Computed values

Crystal & Space group & Functional & Remark & Calculated band gap [eV] & measured \\
\hline
Ba2HfS4 & I4/mmm & DD-r2SCANH with spin-orbit coupling & - & 2.04 & - \\
LiAgF3 & Im-3, no. 204 & r²SCAN & - & 0.00 & - \\
Li2ZnSiS4 & I-4, no. 82 & r²SCAN & - & 3.80 & Li2ZnSiS4 (orthorhombic): band gap 3.9 eV \\
K2Ti5O8N2 & Cm, no. 8 & HSE06 & - & 3.32 & - \\
KNd2CuS4 & Cmcm, no. 63 & r2SCANh & 4f levels left out & 1.71 & - \\
RbHgInF6 & Pmmm, no. 47 & HSE06 & - & 3.73 & - \\
Ni3S2 & Cmcm, no. 63 & r²SCAN & - & 0.00 & Ni3S2 (R32): band gap 0 eV (a metal, no gap) \\
PtTe2Br6 & P-1 & r2SCAN+rVV10 & - & 1.59 & - \\